First-principles data

Calculations on CsK2AsO4 (I-42m) with HISS+SOC yield a computed direct band gap of 6.211 eV.
With HSE06+D3(BJ), we obtain for HP3-silicon disulfide a computed direct band gap of 4.157 eV.
With DFT-LDA, we obtain for rhombohedral ordered Cd0.6Zn0.4Se0.4Te0.6 (R3m) (-1.5% biaxial strain in the (0001) plane) (remark: doubtful: the gap is so narrow that the bands may be crossed or inverted) a computed direct band gap of 0.110 eV.
With PBE0, we obtain for FeSi-type ruthenium monosilicide (P2_13) (-1% biaxial strain in the (111) plane) a computed direct band gap of 1.465 eV. In experiments on unstrained RuSi (P213), the band gap is 0.31 eV (activated resistivity).
Calculations on TiZr4S3Se7 (P3m1) with HSE12s yield a computed direct band gap of 1.069 eV.
Calculations on hexagonal BeNaP (P6_3/mmc) with hybrid DFT (HSE06) yield a computed direct band gap of 2.579 eV.
With hybrid DFT (HSE06), we obtain for orthorhombic ordered Sn0.25Si0.75 (Pmmn) (-2.25% biaxial strain in the (010) plane, other dimensions held) a computed direct band gap of 0.721 eV, an energy difference ΔE with respect to the unstrained lattice of 15.26 meV per atom and an average in-plane stress (tensile positive) of -4.870 GPa.
Calculations on HgZn4SeTe4 (Cm) (-0.75% biaxial strain in the (001) plane) with DFT (PBEsol) yield a computed direct band gap of 0.446 eV.
With DFT (r2SCAN), we obtain for orthorhombic ordered MgS0.2Se0.8 (Immm) a computed direct band gap of 2.473 eV.
With SCAN0, we obtain for cubic cesium borohydride (CsBH4) (F-43m) a computed direct band gap of 7.831 eV.
Calculations on cubic SnSrH6 (Fm-3m) with hybrid DFT (HSE06) yield a computed direct band gap of 3.241 eV.
Calculations on weberite-type TaLa3O7 (+1% uniaxial strain along [100]) with GW (G0W0@r2SCAN) yield a computed direct band gap of 5.401 eV. Experimentally, unstrained TaLa3O7 (orthorhombic weberite, Cmcm) has a band gap of 4.6 eV.
Calculations on monoclinic ordered CdSnAs0.5P1.5 (C2) with DD-r2SCANH yield a computed direct band gap of 0.961 eV.
Calculations on orthorhombic CH3Cl (Cmc2_1) (at 6 GPa) with revM11 yield a computed direct band gap of 13.53 eV.
Calculations on triclinic TeSe3O (P1) (-2% biaxial strain in the (010) plane) with r2SCAN50 yield a computed direct band gap of 4.652 eV.
With SCAN0, we obtain for Sn4C3Ge (I-42m) a computed direct band gap of 0.762 eV.
Calculations on monoclinic ThLi2Rb2O4 (C2/m) with DFT-LDA yield a computed direct band gap of 3.546 eV.
Calculations on cubic IrAsTe (P2_13) (on the lattice of IrSbTe) with M11 yield a computed direct band gap of 5.875 eV.
With DFT (PBEsol), we obtain for tetragonal K2RbH2F (I4/mmm) a computed direct band gap of 3.700 eV.
Calculations on tetragonal Ba2HFCl2 (P-4m2) with WC yield a computed direct band gap of 3.816 eV.
Calculations on monoclinic InSeS (P2_1/c) with PBEsol+D3(BJ) yield a computed direct band gap of 1.434 eV.
With AK13, we obtain for wurtzite aluminum antimonide a computed direct band gap of 1.915 eV. In experiments on AlSb (F-43m), the smallest direct gap is 2.22 eV.
With hybrid DFT (HSE06), we obtain for monoclinic Al3P2As (C2/m) (on the lattice of Ga3P2As) a computed direct band gap of 1.217 eV.
With TPSSh, we obtain for 1T-hafnium diselenide (P-3m1) (-0.5% uniaxial strain along [0001]) a computed direct band gap of 2.074 eV. In experiments on unstrained HfSe2 (1T, P-3m1), the smallest direct gap is 2.02 eV (reflectivity).
Calculations on tetragonal Mg4RbSb3 (P4/mmm) (at 2 GPa) with DFT (r2SCAN) yield a computed direct band gap of 1.254 eV.
With DD-RSH-CAM+SOC, we obtain for scheelite hafnium germanate a computed direct band gap of 7.778 eV.
With PBEsol+D3(BJ), we obtain for monoclinic ordered Mg0.25Hg0.25Zn0.25Cd0.25Te (Cm) a computed direct band gap of 0.531 eV.
With hybrid DFT (HSE06), we obtain for Ca2AgAuO4 (C2/m) a computed direct band gap of 2.777 eV, a polycrystalline shear modulus in the Voigt-Reuss-Hill approximation of 43.76 GPa, an E_Hill of 114.7 GPa, a ν_VRH of 0.310, an isotropic aggregate V_P of 4.862 km/s and a transverse sound velocity v_t of the polycrystalline aggregate of 2.550 km/s.
With DD-RSH-CAM, we obtain for monoclinic GaSCl (P2_1/m) (on the lattice of AlSCl) a computed direct band gap of 5.768 eV.
Calculations on monoclinic ordered AlSi0.25Ge0.75P (Cm) (+2% biaxial strain in the (001) plane) with DD-r2SCANH yield a computed direct band gap of 1.192 eV.
With hybrid DFT (HSE06), we obtain for monoclinic InBiNa2Te4 (P2/m) a computed direct band gap of 0.977 eV.
With LDA+SOC, we obtain for tetragonal silicon diselenide (SiSe2) (I4/mcm) a computed direct band gap of 1.427 eV.